Computed values

zircon-type ScVO4, Te(Sc), 1 in 8
functional: r²SCAN
remark: doubtful
calculated widest gap near the Fermi level: 1.756 eV
lab value: undoped ScVO4 (I41/amd): optical gap 3.49 eV (77 K, lowest band of the luminescence excitation spectrum)

CaSn4Se5 [Immm], Bi(Sn) (site 2 of 2), 1 in 12
functional: HSE06
remark: doubtful: the k-points may have missed a band edge, or a crossing of bands
calculated widest gap near the Fermi level: 0.472 eV

W2SeTe3 [P-3m1]
functional: DD-r2SCANH
calculated widest gap near the Fermi level: 0.838 eV
calculated gap between filled and empty levels: 0.838 eV

Li2YBiTe4 [P2/m], V(Y) (q = 0), 32-atom cell
functional: HSE06
calculated widest gap near the Fermi level: 1.603 eV
calculated gap between filled and empty levels: 0.000 eV
net spin moment of the cell: 0.999 μB
largest spin moment on one atom: 0.080 μB

W2Mo2S5Te3 [P3m1]
functional: HSE06
calculated widest gap near the Fermi level: 0.263 eV
calculated gap between filled and empty levels: 0.263 eV

HfZr2TiO8 [P-42m], neutral Li interstitial, 24-atom cell
functional: PBEsol
calculated widest gap near the Fermi level: 3.296 eV
calculated gap between filled and empty levels: 0.000 eV

YAgSnTe3 [P21/m], V(Te) (q = 0) (next to 2 Sn and 3 Y), 24-atom cell
functional: GW (G0W0 from HSE06)
calculated widest gap near the Fermi level: 0.966 eV
calculated gap between filled and empty levels: 0.966 eV

Ba3Y4O9 [R3]
functional: HSE06
calculated widest gap near the Fermi level: 4.860 eV
calculated gap between filled and empty levels: 4.860 eV
lab value: band gap 5.59 eV (powder, diffuse reflectance)

3C-SiC [F-43m]
functional: SCAN
calculated widest gap near the Fermi level: 1.712 eV
calculated gap between filled and empty levels: 1.712 eV
lab value: band gap 2.3 eV (β (cubic, 3C))

Zn2SeTe [I-42d], Bi(Te), 1 in 8
functional: HSE06
calculated widest gap near the Fermi level: 1.544 eV
calculated gap between filled and empty levels: 0.000 eV
lab value: undoped ZnSe0.5Te0.5 (alloy, F-43m): band gap 2.3 eV

WMoS4 [P-6m2], S(W) (q = 0), 24-atom cell
functional: HISS+SOC
remark: doubtful
calculated widest gap near the Fermi level: 0.514 eV
calculated gap between filled and empty levels: 0.514 eV
lab value: undoped WMoS4 (alloy, P63/mmc): band gap 1.4 eV (photoluminescence at ambient conditions)

K3AlO3 [C2/m], Pb(Al), 1 in 4
functional: DD-r2SCANH
remark: doubtful
calculated widest gap near the Fermi level: 3.578 eV

PbSn4Se5 [C2/m], V(Se) (q = 0) (next to 1 Pb and 5 Sn), 30-atom cell
functional: HSE03
calculated widest gap near the Fermi level: 0.351 eV
calculated gap between filled and empty levels: 0.351 eV

InGa3S4 [R3m]
functional: r2SCAN+rVV10
calculated widest gap near the Fermi level: 1.651 eV
calculated gap between filled and empty levels: 1.651 eV

InVO4-I, Ga(In) (site 2 of 2), 1 in 4
functional: DD-r2SCANH
calculated widest gap near the Fermi level: 5.789 eV
calculated gap between filled and empty levels: 5.789 eV

In3GaAs4 [Cm]
functional: HISS
calculated widest gap near the Fermi level: 0.743 eV
calculated gap between filled and empty levels: 0.743 eV
lab value: In3GaAs4 (alloy, F-43m): band gap 0.57 eV (13 K, photoluminescence)

La2PoH4 [R-3m], Cu(i) (q = 0), 49-atom cell
functional: PBEsol
calculated widest gap near the Fermi level: 1.242 eV
calculated gap between filled and empty levels: 0.000 eV

stannite Cu2ZnSiTe4 [I-42m]
functional: HSE06
calculated widest gap near the Fermi level: 1.154 eV
calculated gap between filled and empty levels: 1.154 eV
lab value: band gap 1.47 eV (stannite, 300 K, direct)

Lu2Si2O7 [C2/m]
functional: LAK
calculated widest gap near the Fermi level: 5.243 eV
calculated gap between filled and empty levels: 5.243 eV
lab value: optical gap 7.15 eV (10 K, exciton peak in synchrotron VUV luminescence excitation)

MgCd2Se3 [C2/m], Bi(Se) (next to 5 Cd and 1 Mg), 1 in 18
functional: HSE06
calculated widest gap near the Fermi level: 0.244 eV
calculated gap between filled and empty levels: 0.000 eV

YScO3 [Imma]
functional: LAK
calculated widest gap near the Fermi level: 4.373 eV
calculated gap between filled and empty levels: 4.373 eV
lab value: YScO3 (amorphous): band gap 6.0 eV (film)

SrCa2ZnO4 [Cmcm], Ga(Zn), 25% Ga
functional: PBEsol
calculated widest gap near the Fermi level: 2.760 eV
calculated gap between filled and empty levels: 0.000 eV

VPt3S2Se6, Rh(Pt) (site 3 of 3) in a sheet, 16.7% Rh
functional: HSE06
calculated widest gap near the Fermi level: 0.829 eV
calculated gap between filled and empty levels: 0.829 eV
net spin moment of the cell: 1 μB
largest spin moment on one atom: 1.220 μB

epsilon-InSe [P-6m2], Fe(Se) (site 1 of 2), 1 in 16
functional: r²SCAN
calculated widest gap near the Fermi level: 0.519 eV
calculated gap between filled and empty levels: 0.000 eV
lab value: undoped InSe (P-6m2): band gap 1.31 eV (4 K, near-band-edge photoluminescence peak)

CsAlTe2 [I4/mcm]
functional: r2SCANh
calculated widest gap near the Fermi level: 2.871 eV
calculated gap between filled and empty levels: 2.871 eV

PbCd5S6 [Pm]
functional: mBJ
calculated widest gap near the Fermi level: 2.446 eV
calculated gap between filled and empty levels: 2.446 eV

Sr2CuO2Cl [R-3m]
functional: HSE06
calculated widest gap near the Fermi level: 4.235 eV
calculated gap between filled and empty levels: 4.235 eV

MgPb2SnS4 [P-1]
functional: HSE06
calculated widest gap near the Fermi level: 0.863 eV
calculated gap between filled and empty levels: 0.863 eV

Y2ScAlN4 [I-4]
functional: DD-r2SCANH
calculated widest gap near the Fermi level: 3.730 eV
calculated gap between filled and empty levels: 3.730 eV

Zr2TiSiO8 [Cmm2], Sb(Ti), 1 in 4
functional: RS-DDH
calculated widest gap near the Fermi level: 2.264 eV
calculated gap between filled and empty levels: 2.264 eV
net spin moment of the cell: 1 μB
largest spin moment on one atom: 0.670 μB

Tl3PO4 [P63]
functional: HSE06
calculated widest gap near the Fermi level: 3.434 eV
calculated gap between filled and empty levels: 3.434 eV

RbSO2H [C2/m], Se(O) (site 2 of 3), 1 in 16
functional: HSE06
remark: doubtful: the cell isn't fully relaxed
calculated widest gap near the Fermi level: 3.572 eV
calculated gap between filled and empty levels: 3.572 eV